Ag2PdO2 (space group Immm) was studied in optB86b-vdW, where its enthalpy of formation equals -0.28 eV atom⁻¹.
body-centered tetragonal niobium dioxide (space group #88) was studied in DFT-HSE06, where its mean atomic volume equals 11.6 Å3/atom. Measurements on it find a volume of 11.69 Å³/atom (diffraction).
Within DFT-PBEsol, CsCl-type CsI (space group Pm-3m) is found to have an isotropic shear modulus of 7.91 GPa, a tensile modulus (isotropic) of 19.7 GPa, an isotropic Poisson's ratio of 0.244, an elastic modulus C11 of 24.9 GPa, an elastic modulus C12 of 6.8 GPa and an elastic modulus C13 of 6.8 GPa. Experiment gives it a shear modulus of 7.1 GPa (cubic, 293 K, polycrystalline average calculated from single-crystal elastic data), a Young's modulus of 18 GPa (cubic, 293 K, polycrystal average from single-crystal data), a Poisson's ratio of 0.27 (cubic, 293 K, polycrystalline average calculated from single-crystal elastic data), a C11 of 24.6 GPa (CsCl structure, 298 K, adiabatic) and a C12 of 6.61 GPa (CsCl type, single crystal, 298 K).
boron subphosphide (space group #166) was studied in BEEF-vdW, where its enthalpy of formation equals -0.30 eV atom⁻¹. As measured, it has a formation enthalpy of -129.7 kJ/mol (298 K, from white phosphorus; uncertainty up to 25 kcal/mol; assumed Debye temperature used, vapour equilibrium).
Within r2SCAN+D3, alpha-KHF2 (space group I4/mcm) is found to have a mean atomic volume of 13.0 Å3/atom. In the lab, KHF2 (I4/mcm) shows a volume of 13.68 Å³/atom (diffraction).
ferroelectric sodium nitrite was studied in HSE06, Reuss's bound, as under hydrostatic pressure, where its bulk modulus B equals 25 GPa. When it is measured, the bulk modulus is 21.9 GPa (single crystal, X-ray diffraction in a diamond anvil cell).
Within vdW-DF2, Ba6BiB3S12 (space group P21/c) is found to have a lattice parameter a of 13.304 angstrom, a unit-cell edge length b of 21.652 angstrom, a unit cell dimension c of 8.729 angstrom and a crystallographic angle β of 102.15 °.
aluminum arsenide was studied in r2SCAN0, where its bulk modulus B equals 80 GPa. In the lab, AlAs (F-43m) shows a bulk modulus of 77 GPa (zincblende).
MnNi (space group #123) was studied in vdW-DF2, where its enthalpy of formation equals -0.17 eV atom⁻¹.
Within HSE06+D3, HgSb4S8 (space group C2/c) is found to have a calculated electronic band gap of 1.67 eV. As measured, it has a band gap of 1.68 eV.
alpha-dibismuth trimolybdenum dodecaoxide (at the r2SCAN geometry) was studied in G₀W₀@r2SCAN, where its calculated electronic band gap equals 4.18 eV. As measured, Bi2Mo3O12 (P21/c) has a band gap of 2.88 eV.
Within SCAN, perovskite KZnF3 (space group Pm-3m) is found to have a lattice parameter a of 4.030 angstrom. Experimentally, it has a = 4.06 Å (perovskite, cubic or pseudocubic cell).
L12 Cu3Au (space group Pm-3m) was studied in AM05, where its lattice parameter a equals 3.711 angstrom. Experimentally, it has a = 3.747 Å (L1_2, ordered).
Within r2SCAN+D3, Heusler Co2TiAl (space group #225) is found to have a lattice parameter a of 5.786 angstrom. In experiments on it, a = 5.847 Å.
Within DFT-r2SCAN, delta-yttrium sulfide (space group #11) is found to have a cohesive energy (Ec) of 5.82 eV atom⁻¹. Experimentally, Y2S3 (P21/m) has a cohesive energy of 5.91 eV per atom (heats of formation).
CeRu2Si2 (space group #139) was studied in rVV10, where its enthalpy of formation equals -0.79 eV atom⁻¹.